First-principles data

| Compound | Space group | Case | Theory | Result | experiment |
|---|---|---|---|---|---|
| Pd8Cu7In3 | Cmmm | - | vdW-DF-cx | ρ 10.60 g/cm3; formation energy ΔEcp relative to the most competing phases 42 meV per atom; electronic density of states at the Fermi level N(EF) 0.27 per eV per atom | - |
| Mg26O25 | Pmmm | - | DFT-PBEsol | ρ 3.01 g/cm3; formation energy ΔEcp relative to the most competing phases 113 meV per atom; electronic density of states at the Fermi level N(EF) 0.06 per eV per atom | - |
| Nb16Co16AlGe12Si3 | I-43m | - | DFT-r2SCAN | elastic shear modulus 105 GPa; E-modulus 268 GPa | - |
| B6AsP5 (021) | No. 21 | - | DFT-r2SCAN | surface formation energy 2.19 J/m² | - |
| nepheline (NaAlSiO4) | - | - | DFT-r2SCAN | ΔHf -2.97 eV/atom | formation enthalpy = -2092.1 kJ/mol (nepheline, 298.15 K) |
| AgCu15InB15S32 (110) | No. 81 | - | DFT-r2SCAN | surface formation energy 0.33 J/m² | - |
| Bi12MoSb11Te36 | P1 | - | DFT-HSE06 | calculated E_gap 0.61 eV | - |
| Li2MgNi | No. 99 | - | DFT-r2SCAN | volume 15.9 Å³/atom | - |
| Ru4AlGe3 (100) | No. 47 | - | BEEF-vdW, on RPBE's structures | E_ads(H) from BEEF-vdW -0.12 eV; E_ads(S) from BEEF-vdW -0.93 eV; E_ads(H) − E_ads(S) (BEEF-vdW) 0.80 eV | - |
| CsRe2O6 | No. 65 | - | DFT-r2SCAN | volume 15.1 Å³/atom | - |
| BaPrAlTiO6 | P4mm | (101) surface | DFT-r2SCAN | surface formation energy 1.35 J/m² | - |
| ScNi4In | F-43m | - | DFT-r2SCAN | volume 13.3 Å³/atom | - |
| Y3O3(O2)2 | No. 8 | - | r2SCAN+rVV10 | ΔHf -2.85 eV/atom | - |
| Ba10Ge2O11 | No. 166 | - | r2SCAN+rVV10 | bulk modulus B0 78 GPa | - |
| Ti3Ni2Si3 | No. 63 | - | DFT-r2SCAN | ΔHf -0.81 eV/atom | - |
| NaPaO3 | No. 129 | - | r2SCAN+rVV10 | net magnetic moment μ 0.00 μB/atom | - |
| SrY3O5 | No. 63 | - | r2SCAN+rVV10 | elastic shear modulus 62 GPa; E-modulus 161 GPa | - |
| Ba4Be4Ge19 | No. 217 | - | DFT-r2SCAN | calculated E_gap 0.60 eV | - |
| K2Ca(SO4)2 (0001) | No. 166 | - | DFT-r2SCAN | surface formation energy 0.24 J/m² | - |
| CuMg8Mn7O24 | No. 2 | - | r2SCAN+U | elastic shear modulus 98 GPa; E-modulus 249 GPa | - |
| thallium niobate (010) | No. 1 | - | DFT-r2SCAN | surface formation energy 0.65 J/m² | - |
| SnO2 | Pbca | - | HSEsol | volume 12.3 Å³/atom | SnO2 (P42/mnm): volume = 11.91 Å³/atom (diffraction) |
| YPbGe | No. 63 | - | DFT-r2SCAN | ΔHf -0.58 eV/atom | - |
| Si4O7 | No. 15 | - | DFT-HSE06 | calculated Eg^dir 7.10 eV | - |